Compound; Space group; System; Functional; Remark; Result; measured
HfCoNiSi2; C2/m, no. 12; Al-on-Co substitution, 1 of 6 replaced; r²SCAN; doubtful: a missing or small moment may come from starting with too little spin, or none; density of states within about 0.4 eV of the Fermi level 0.511 states/eV per atom; -
Sr2NiTeO6; I4/m; Ca substituting for Sr, 1 in 10; GGA-PBE; not the ground state; "net spin moment of the cell 10 μB; largest spin moment on one atom 1.551 μB"; -
ordered Si0.375Ge0.625; Cm, no. 8; -; PW91; doubtful: it includes the strain energy of another functional's geometry; energy of formation 0.10 eV per atom; -
ordered ZrSi0.5Ge0.5; Pmn21, no. 31; -; SevenNet-0 (machine-learned potential); -; energy of formation -0.87 eV per atom; -
zinc germanium nitride(010) surface; P21/c, no. 14; 6.4 Å thick film; HSE06@PBE; -; calculated band gap 2.86 eV; bulk ZnGeN2 (Pna21): band gap 3.3 eV (approximate value)
ilmenite-type LN(10-11) surface; R-3, no. 148; 13.0 Å thick film; GGA-PBE; -; electron affinity 3.70 eV; LiNbO3 (R3c): electron affinity 1.5 eV
ZnSiAs2; R3m; Ga substituting for Zn, 25% Ga; LDA; -; density of states within about 0.4 eV of the Fermi level 0.191 states/eV per atom; -
ordered Sc0.5Al0.5N; C2/m, no. 12; Si-on-Al substitution (site 2 of 2), 1 of 6 replaced; PET-OMAD-S (machine-learned potential); -; substitution energy 1.47 eV; -
AlB2-type titanium diboride(11-20) surface; P6/mmm, no. 191; 9.1 Å thick film; LDA; -; work function 4.69 eV; TiB2 (P6/mmm): work function 4.19 eV
CuAu-ordered GaAs0.5P0.5; -; -; SCAN; -; calculated band gap 1.38 eV; GaAs0.5P0.5 (alloy, F-43m): band gap 2.0 eV (300 K)
Zn2HfSnO6(010) surface; P21/c, no. 14; 10.7 Å thick film; LDA; -; electron affinity 4.57 eV; -
vacancy-ordered double perovskite cesium hexabromoplatinate; -; In-on-Pt substitution, 1 of 4 replaced; GGA-PBEsol; -; substitution energy -1.01 eV; -